Computed values

CaTc2O8 (P-3m1)
functional: PET-OMat-S+D3(BJ) (machine-learned potential)
shear modulus (Hill average): 17.37 GPa
Young's modulus (Hill average): 41.85 GPa
elastic constant C11: 74.33 GPa
elastic constant C12: 14.17 GPa
elastic constant C13: 12.55 GPa
elastic constant C33: 21.65 GPa

Ag1 Al1 Se2 Si1 Te2 (No. 5)
functional: TASK
remark: doubtful
hole mass (harmonic mean over directions): 1.067 m_e

Co1 Pt2 Sn1 (No. 123)
functional: LDA
remark: not the ground state
net magnetic moment: 0.20 μB per atom

PbZrO3 (R-3)
functional: r2SCAN
static dielectric constant: 16.0
experiment: PbZrO3 (Pbam): static permittivity 200 (ceramic, at 1 MHz)

Ag1 Ce1 O1 (No. 129)
functional: PBEsol
elastic constant C13: 51.26 GPa
elastic constant C33: 108.5 GPa
elastic constant C44: 20.94 GPa
largest spin moment on one atom: 0.598 μB
Poisson's ratio (Hill average): 0.307
longitudinal speed of sound in a polycrystal: 3.868 km/s

hollandite TiO2 (I4/m)
functional: HSE06
calculated smallest direct gap: 4.247 eV
experiment: TiO2 (anatase, I41/amd): smallest direct gap 3.5 eV

GaAlNSb (Pmc21)
functional: PBEsol
volume: 18.2 Å³ per atom

TiF2 (R3m)
functional: HSE06+D3
volume: 11.5 Å³ per atom
experiment: TiF2 (Fm-3m): volume 11.42 Å³/atom (diffraction)

Hf2V2CN2 (Imm2)
functional: r2SCAN
formation energy: -1.09 eV per atom

Ca2S5O (C2)
functional: BLYP
remark: doubtful: it includes the strain energy of another functional's geometry
energy of mixing from CaO3 and CaS3 in the Aea2 structure: 44.39 meV/atom

Al1 O3 Ti1 (No. 148), using the TiRuO<sub>3</sub> cell parameters
functional: PBEsol+DMFT
calculated band gap: 0.42 eV

Ge1 P2 Zn1 (No. 115)
functional: HSE06
calculated band gap: 0.94 eV
experiment: Ge1 P2 Zn1 (chalcopyrite, I-42d): band gap 2.2 eV (298 K)